monoclinic ordered GeS$_{0.375}$Se$_{0.625}$ (P2/m)
functional: DFT (LDA)
volume: 20.9 Å³ per atom

bcc elemental iron
functional: DFT (r2SCAN)
elastic constant C12: 157.6 GPa
elastic constant C44: 99.46 GPa
largest spin moment on one atom: 2.715 μB
Poisson's ratio (Hill average): 0.337
longitudinal speed of sound in a polycrystal: 5.849 km/s
transverse speed of sound in a polycrystal: 2.898 km/s
experimental value: C12 = 135 GPa (α, single crystal, 298 K), C44 = 116 GPa (α, 298 K), ordered moment = 2.2 μB (for Fe, polarized neutron diffraction), Poisson's ratio = 0.29 (α, 298 K), longitudinal speed of sound = 5.95 km/s (polycrystal, 295 K), transverse speed of sound = 3240 m/s (293 K)

rock-salt ZrN (Fm-3m), -1.6% uniaxial strain along [001]
functional: SevenNet-l3i5 (machine-learned potential)
volume: 12.2 Å³ per atom
experimental value: unstrained ZrN (Fm-3m): volume = 11.99 Å³/atom (diffraction)

tetragonal Al$_5$CuTa$_2$ (P4/mmm)
functional: EAM (force field)
remark: without LO-TO splitting
highest zone-center phonon: 311 cm⁻¹

ferroelectric lithium metaniobate (R3c), -1% [1-100] uniaxial strain
functional: r²SCAN+D3(BJ)
theoretical smallest direct gap: 4.034 eV
experimental value: unstrained LiNbO3 (R3c): smallest direct gap = 4.3 eV (single crystal, 298 K, direct transition)

Si3As4 (P31c)
functional: HSEsol
theoretical band gap: 0.67 eV

monoclinic CrMn$_2$O$_4$ (Cc)
functional: DFT (r2SCAN)
largest spin moment on one atom: 4.430 μB

monoclinic Cd$_3$HgPd$_3$Sn (Pm)
functional: DFT-PBE
volume: 19.1 Å³ per atom